Calculated properties

BaMgAuSi2 [F222] | PET-MAD-S 1.6 (machine-learned potential) | mean atomic volume 22.0 Å^3/atom
monoclinic GaInSrBaO5 [Cm] | PBEsol | mean atomic volume 15.1 Å^3/atom
tetragonal Ti2YS4I [P4/mmm] | r2SCAN | mean atomic volume 25.8 Å^3/atom
rhombohedral Pb3MgS2Se2 [R-3m] | PET-OMat-S (machine-learned potential) | mean atomic volume 26.0 Å^3/atom
hexagonal Pt2YGe [P63/mmc] | PBEsol | mean atomic volume 18.2 Å^3/atom
rhombohedral GaZr2N [R-3m] | HSE06 | mean atomic volume 15.9 Å^3/atom
orthorhombic Ca2BN2Cl [Pnma] | r2SCAN | mean atomic volume 17.0 Å^3/atom; vs measured: volume 16.94 Å³/atom (diffraction)
tetragonal Ru4NbTi3 [P4/mmm] | r2SCAN | mean atomic volume 14.7 Å^3/atom
tetragonal Ni5Sc4Sr [P4/mmm] | PBEsol | mean atomic volume 16.5 Å^3/atom
LaYCd6 [P4/mmm] | HSE12 | mean atomic volume 24.1 Å^3/atom
orthorhombic NiHf2Si3 [Fmmm] | PET-OMat-S (machine-learned potential) | mean atomic volume 15.6 Å^3/atom
tetragonal GeSc2Te4 [I-4] | PBEsol | mean atomic volume 34.9 Å^3/atom
monoclinic Sn4In2CuAu [P2/m] | PBEsol | mean atomic volume 24.3 Å^3/atom
orthorhombic CuLiNaAs [Ama2] | PET-MAD-S 1.6 (machine-learned potential) | mean atomic volume 18.4 Å^3/atom
triclinic Al2AuAg [P-1] | HSE06 | mean atomic volume 17.0 Å^3/atom
CoRuNi2Si2 [Pmn21] | HSE06 | mean atomic volume 11.6 Å^3/atom
orthorhombic Mn3B4 [Immm] | SevenNet-l3i5 (machine-learned potential) | mean atomic volume 8.0 Å^3/atom; vs measured: volume 8.24 Å³/atom (diffraction)
triclinic Ni2Pt2Fe3 [P-1] | EAM (force field) | mean atomic volume 11.8 Å^3/atom
monoclinic Ga5AlIn2Te4S4 [Cm] | PET-OMAD-S+D3(BJ) (machine-learned potential) | mean atomic volume 24.7 Å^3/atom
orthorhombic MnCuBaSe3 [Cmcm] | r2SCAN | mean atomic volume 23.4 Å^3/atom
tetragonal magnesium selenate [I-4] | PBEsol | mean atomic volume 18.6 Å^3/atom
rhombohedral germanium [R-3m] | PET-OMat-S (machine-learned potential) | mean atomic volume 19.7 Å^3/atom; vs measured: Ge (Fd-3m): volume 22.63 Å³/atom (298 K, diffraction)
tetragonal Pt2CuTi3 [P4/mmm] | r2SCAN | mean atomic volume 14.9 Å^3/atom
tetragonal Mg2TeSO8 [P-4m2] | MS1 | mean atomic volume 22.9 Å^3/atom
GaLuO3 [Cmcm] | MACE-MPA-0 (machine-learned potential) | mean atomic volume 10.6 Å^3/atom
Co4Pt5Ni4 [I4/m] | PBEsol | mean atomic volume 12.4 Å^3/atom
Ta2Nb4MoW5 [Cm] | PBEsol | mean atomic volume 16.4 Å^3/atom
monoclinic iron(II) niobate [C2/m] | PBEsol | mean atomic volume 12.1 Å^3/atom; vs measured: FeNb2O6 (Pbcn): volume 11.43 Å³/atom (diffraction)
Nb2Si [I4/mcm] | PET-OMat-S (machine-learned potential) | mean atomic volume 16.6 Å^3/atom
orthorhombic Cu2Cs2SSe [Amm2] | r2SCAN | mean atomic volume 35.3 Å^3/atom
monoclinic Al9Nb2Ta [C2/m] | PET-OMat-S (machine-learned potential) | mean atomic volume 16.0 Å^3/atom
monoclinic CaLa2BSn [C2/m] | PET-OMAD-S (machine-learned potential) | mean atomic volume 27.7 Å^3/atom